Simulation summary

AgSnSb (P3m1, #156), +1% biaxial strain parallel to (0001) by PBEsol → volume 24 Å³/atom
Ta$_7$VC$_4$ (Pm, #6) by PBEsol → volume 13 Å³/atom
Lu$_2$NO (Imma, #74) by SevenNet-l3i5 (machine-learned potential) → volume 13 Å³/atom
B20 RhSn by r2SCAN → volume 17 Å³/atom [experiment: volume = 16.90 Å³/atom (diffraction)]
PbO$_2$ (I4$_1$/amd, #141) by TM → volume 16 Å³/atom [experiment: PbO2 (P42/mnm): volume = 13.88 Å³/atom (diffraction)]
La$_4$CoBi$_2$ (Cmmm, #65) by SevenNet-l3i5 (machine-learned potential) (remark: doubtful: it relaxed to a cell whose proportions differ from the given one's by over 8%) → volume 32 Å³/atom
CoIrAl$_2$ (I4/mmm, #139) by PET-OMat-S (machine-learned potential) → volume 13 Å³/atom
AlBAs2 (Cm) by PET-OMAD-S (machine-learned potential) → volume 18 Å³/atom